ZnBi2 (space group #164) was studied in mBEEF (remark: doubtful), where its density of states within about 0.2 eV of the Fermi level equals 0.421 states/eV per atom. YScAu2Cd2 (space group #123) was studied in LDA, where its density of states within about 0.2 eV of the Fermi level equals 0.489 states/eV per atom. VMn2 (space group #227) was studied in SCAN+rVV10, where its density of states within about 0.2 eV of the Fermi level equals 1.469 states/eV per atom. FePt6Pd (space group Pmm2) was studied in optB88-vdW, where its density of states within about 0.2 eV of the Fermi level equals 1.284 states/eV per atom, its spin polarisation near the Fermi level equals -13.49 % and its largest spin moment on one atom equals 3.120 μB. VCu (space group #123) (on the lattice of VRh) was studied in M06-SX, where its density of states within about 0.2 eV of the Fermi level equals 0.457 states/eV per atom and its mean Fermi velocity equals 9.215 10⁵ m/s. Within LDA (VWN), Si2S3 (space group #162) is found to have a density of states within about 0.2 eV of the Fermi level of 0.365 states/eV per atom. EuMgSb (space group #139) was studied in GGA-PBEsol, where its density of states within about 0.2 eV of the Fermi level equals 2.001 states/eV per atom, its spin polarisation near the Fermi level equals 88.56 % and its largest spin moment on one atom equals 6.563 μB. ZrCoNi2Al4 (space group P4/mmm) (on the lattice of TiCoNi2Al4) was studied in HSE, where its density of states within about 0.2 eV of the Fermi level equals 0.204 states/eV per atom. Within LDA, ZrTe2 (space group #186) (+3.6% uniaxial strain along [11-20]) is found to have a density of states within about 0.2 eV of the Fermi level of 0.331 states/eV per atom. Within SCAN, AuRh7 (space group #225) is found to have a density of states within about 0.2 eV of the Fermi level of 1.570 states/eV per atom. HfZrCuNiSn4 (space group Pmm2) (on the lattice of HfZrCuAgSn4) was studied in LDA, where its density of states within about 0.2 eV of the Fermi level equals 0.640 states/eV per atom. ZrS (space group #194) was studied in GFN1-xTB (tight binding) (remark: doubtful: it relaxed to a cell whose proportions differ from the given one's by over 8%), where its density of states within about 0.2 eV of the Fermi level equals 4.208 states/eV per atom, its mean Fermi velocity equals 0.639 10⁵ m/s, its shear modulus (Hill average) equals 15.84 GPa, its Young's modulus (Hill average) equals 43.14 GPa, its energy relative to the P4/nmm structure equals -27.47 meV/atom and its Poisson's ratio (Hill average) equals 0.362. Within HISS, Mn3Sn (space group #194) is found to have a density of states within about 0.2 eV of the Fermi level of 0.390 states/eV per atom, a spin polarisation near the Fermi level of -36.94 % and a largest spin moment on one atom of 3.781 μB. As measured, it has an ordered moment of 3 μB (for Mn, by neutron diffraction). Sc5Co4Pb (space group #123) was studied in r²SCAN, where its density of states within about 0.2 eV of the Fermi level equals 0.406 states/eV per atom, its spin polarisation near the Fermi level equals 20.64 % and its largest spin moment on one atom equals 1.237 μB. ZrCo5Al2 (space group R-3m) was studied in r²SCAN (remark: doubtful), where its density of states within about 0.2 eV of the Fermi level equals 0.488 states/eV per atom, its spin polarisation near the Fermi level equals -17.85 % and its largest spin moment on one atom equals 2.240 μB. Within PBEsol+SOC, V2Pt3 (space group #63) is found to have a density of states within about 0.2 eV of the Fermi level of 1.032 states/eV per atom.